barium metatantalate(001) slab (#51) by r2SCAN → surface energy 1.0 J/m^2
Nb3TeBr3Cl4 (P3m1) by G0W0 with spin-orbit coupling → theoretical bandgap energy 1.7 eV
CrWO₄ (#65) by r2SCAN → K0 245 GPa
AgCuCdSiTe₄(103) slab (#82) by r2SCAN+rVV10 → surface energy 0.5 J/m^2
Co2Pd3 (R-3m) by r2SCAN → average volume per atom 13 Å^3/atom
La₃MgN (#221) by PBEsol → modulus of rigidity (G) 36 GPa, tensile modulus 90 GPa
CoNi₃Si₈(100) slab (#221), spin-restricted by r2SCAN → surface energy 2.0 J/m^2
alpha-MnMoO4 (C2/m), pH: 7 by a Pourbaix diagram (r2SCAN+U, with tabulated energies of ions and oxides) → Pourbaix decomposition energy at pH 7 and 0.8 V 0.09 eV per atom, dissolved plus gaseous atom fraction on an O- and H-free basis (pH = 7, E = 0.8 V) 100 %, Pilling–Bedworth ratio for the O-containing solids formed at pH 7 and 0.8 V 0.0
Nb₅Se₂ (#139) by rev-vdW-DF2 → ρ 7.87 g/cm³, E_hull (compound itself excluded from the hull) 16 meV per atom, total DOS at the Fermi energy 0.78 per eV per atom
iron tellurate (#136) by r2SCAN+U → average volume per atom 11 Å^3/atom [measured: volume 10.69 Å³/atom (diffraction)]
Ca₂AuZn₅(150) slab (#63) by r2SCAN → E_vac − EF 3.5 eV
Ba₄Ag₄Si₂Te₉ (#55) by HSE06 → theoretical Eg^dir 1.39 eV, theoretical band-gap energy (incl. SOC) 0.95 eV
molybdenum sulfide selenide (#164) by r2SCAN+D4 → theoretical bandgap energy 0.9 eV [measured: MoSeS (P3m1): band gap 1.96 eV (film, 1 layer, 13 K, scanning tunnelling spectroscopy)]
KCuZrSe₃ (#63), temperature: 300 by r2SCAN → largest principal value of the r2SCAN BTE lattice thermal conductivity tensor at 300 K 2.36 W/(m K), r2SCAN-BTE orientationally averaged lattice thermal conductivity at 300 K in the isotopically pure limit 1.65 W/(m K), 4-phonon to total scattering rate ratio for heat-carrying modes (phonon BTE, r2SCAN, 300 K) 12.9 %, phonon mean free path at which the normalized cumulative κL reaches 0.5 (BTE with r2SCAN, T = 300 K) 10.1 nm, lattice thermal conductivity along the a axis at 300 K from the Boltzmann transport equation with r2SCAN 2.36 W/(m K), lattice thermal conductivity along the b axis at 300 K (BTE, r2SCAN) 0.54 W/(m K)
epsilon-FeSi-type nickel monosilicide(201) slab, spin-restricted by PBEsol → surface energy 1.1 J/m^2
Be₁₅Ge₁₆AsP₃₂ (#81) by r2SCAN → K0 87 GPa
Li₂Sr₂Nb₃O₁₀ (#139) by r2SCAN → magnetic moment per atom 0.0 Bohr magnetons per atom
Sc₅Sb₄S(001) slab (#139) by the study of adsorption in BEEF-vdW (on RPBE's structures) → standard deviation of the oxygen adsorption energy over the BEEF-vdW ensemble 0.33 eV
Zr₂GeAsTe₂ (#115) by optB86b-vdW → ρ 6.98 g/cm³, E_hull (compound itself excluded from the hull) 12 meV per atom, total DOS at the Fermi energy 0.28 per eV per atom
Ca₃CuAg₂(001) slab (#62) by r2SCAN+rVV10 → E_vac − EF 3.1 eV
Ca12Fe4GaAl3Zr8Si4O48 (C2) by r2SCAN+U → modulus of rigidity (G) 69 GPa, tensile modulus 177 GPa
Zr₄BN₃ (#221) by r2SCAN → ρ 6.87 g/cm³, cohesive energy (E_coh) 7.08 eV per atom, total DOS at the Fermi energy 0.297 per eV per atom
KNa3Ga4Se6 (C2/m) by HSE06 → theoretical bandgap energy 2.1 eV
K₄Ni₃O₆ (#1) by r2SCAN+U → theoretical Eg^dir 0.90 eV